Simulation summary

1. O28 Re1 S4 Sb5 (P1̄): r²SCAN+rVV10 mean atomic volume 12.1 Å³ per atom
2. LaZr2N3 (Immm): DFT (r2SCAN) mean atomic volume 13.9 Å³ per atom
3. I1 In1 Pb2 Te2 (Cmcm): r²SCAN+rVV10 mean atomic volume 34.5 Å³ per atom
4. As2 La4 Rb1 Te3 (P6₃/mmc): DFT (r2SCAN) mean atomic volume 34.8 Å³ per atom
5. Ga16 O40 Ru1 Sn7 (P1): r²SCANh mean atomic volume 11.8 Å³ per atom
6. Ag8 O27 Ru8 (Pm): DFT (r2SCAN) mean atomic volume 11.9 Å³ per atom
7. Na₂MoO₂F₄·H₂O (P2₁2₁2₁): r²SCAN+rVV10 mean atomic volume 11.7 Å³ per atom; vs experiment: volume = 12.48 Å³/atom (173 K, diffraction)
8. S2 Sn1 (R3̄m): r²SCAN+rVV10 mean atomic volume 23.3 Å³ per atom
9. ordered WTe₀.₅S₁.₅ (P6₃/mmc): r²SCAN+rVV10 mean atomic volume 20.2 Å³ per atom
10. ordered W₀.₅Mo₀.₅O₃ (P2₁/c): r²SCAN+U mean atomic volume 13.3 Å³ per atom
11. Ge1 Hf1 Sc1 (P4/nmm): DFT (r2SCAN) mean atomic volume 20.5 Å³ per atom
12. O8 Sn1 Ti3 (C2/m): hybrid DFT (HSE06) mean atomic volume 12.9 Å³ per atom
13. Cr₁₈Si₅O₃₃(CH₃)₅(BO₃) (P3): r²SCAN+U+rVV10 mean atomic volume 10.5 Å³ per atom
14. As4 Co1 O32 Pr8 V3 (I4̄2m): DFT (r2SCAN) mean atomic volume 14.7 Å³ per atom
15. B6 Br1 Cs2 K1 O10 (Cm): DFT (r2SCAN) mean atomic volume 14.1 Å³ per atom
16. Be1 La3 N3 (P4/mmm): DFT (r2SCAN) mean atomic volume 17.0 Å³ per atom